Calculated properties

[AM05+SOC] β-NiAl: K0 = 172 GPa [experiment: bulk modulus 166 GPa]
[DFT (LDA)] Zr6C2N in P-31m: density of states within about 0.2 eV of the Fermi energy = 0.915 states/eV per atom
[hybrid DFT (HSE06)] A15 V₃Pd, +1% uniaxial strain parallel to [111]: density of states within about 0.2 eV of the Fermi energy = 1.134 states/eV per atom, energy difference ΔE with respect to the unstrained lattice = 0.902 meV/atom, σ (uniaxial, tension positive) = 2.081 GPa
[DFT (LDA)] Se in Pm3̄m, no. 221: volume = 22.1 Å³/atom [experiment: Se (P21/c): volume 29.81 Å³/atom (299 K, diffraction)]
[hybrid DFT (HSE06)] BiNi2GaO6 in R3: formation energy per atom = -1.18 eV atom⁻¹
[hybrid DFT (HSE06)] Mo₂NiPt in Pmm2, no. 25, at p = 2 GPa: volume = 13.8 Å³/atom
[MACE-MPA-0 (machine-learned potential)] Gd₄BiSbS₄ in P4/mmm, no. 123: formation energy per atom = -1.32 eV atom⁻¹
[OFR2] Cr₃C₂ in P4/mbm, no. 127, +1.5% (110) biaxial strain: calculated energy gap = 0.00 eV [experiment: unstrained Cr3C2 (Pnma): band gap 0 eV (metallic, no gap)]
[optB88-vdW] Nb₂WMoSe₈ in Pmm2, no. 25, +2.25% axial strain along [100] at fixed cross-section: density of states within about 0.4 eV of the Fermi energy = 0.438 states/eV per atom, energy difference ΔE with respect to the unstrained lattice = 4.973 meV/atom, σ (uniaxial, tension positive) = 3.082 GPa
[DFT-PBEsol] PtNi₃Si₂ in P6̄m2, no. 187, at p = 1.5 GPa: volume = 11.7 Å³/atom
[SCAN] CrB₃ in R3̄m, no. 166, keeping the VB₃ lattice: density of states within about 0.2 eV of the Fermi energy = 0.354 states/eV per atom
[MS-PBEl] Hf₅W₄ in P3̄m1, no. 164 (remark: doubtful: it includes the strain energy of another functional's geometry): formation energy per atom = 0.13 eV atom⁻¹
[BEEF-vdW] Nb₄Ru₅Pt in C2/m, no. 12: volume = 15.8 Å³/atom
[PBEsol+DMFT] Zr₄NiGaN₂ in P6̄m2, no. 187: largest paramagnetic-state d-shell local moment at long times = 0.067 μB, max. instantaneous d moment = 1.031 μB, mass enhancement m*/m = 1.049
[HSE06+D3(BJ)] Nb₄SSe₆Te in Cm, no. 8: calculated energy gap = 0.00 eV
[DFT (r2SCAN)] W₂Pt₂AlCu in P2₁/m, no. 11, -1% (001) biaxial strain: longest W bond length in the first coordination shell = 2.972 Å, strain component in the direction normal to (001) = 1.133 %
[hybrid DFT (HSE06)] Ta5Co4Mo in P4/mmm: calculated energy gap = 0.00 eV
[LAK] Sr₄SbAsBr₂ in P2₁/m, no. 11: calculated energy gap = 1.42 eV
[PET-OMat-S (machine-learned potential)] Mo₂Ir₃Ni₃ in P6̄m2, no. 187: formation energy per atom = -0.21 eV atom⁻¹
[N12-SX] Y₂TaN₃O in Immm, no. 71, at p = 5 GPa: calculated energy gap = 1.29 eV
[PBE0] GeI₃ in R3̄, no. 148, at p = 4 GPa: calculated energy gap = 3.01 eV
[PET-OMat-S (machine-learned potential)] Mo4AlGeC2 in P-6m2, +2.4% biaxial strain in the (10-10) plane: energy difference ΔE with respect to the unstrained lattice = 13.98 meV/atom, average in-plane stress (tensile positive) = 6.837 GPa
[DFT (LDA)] alpha-MoB₂, -1% uniaxial strain parallel to [11̄00]: volume = 8.4 Å³/atom [experiment: unstrained MoB2 (P6/mmm): volume 8.27 Å³/atom (diffraction)]
[AM05] SrNiSe3 in P63mc (remark: doubtful): density of states within about 0.2 eV of the Fermi energy = 0.782 states/eV per atom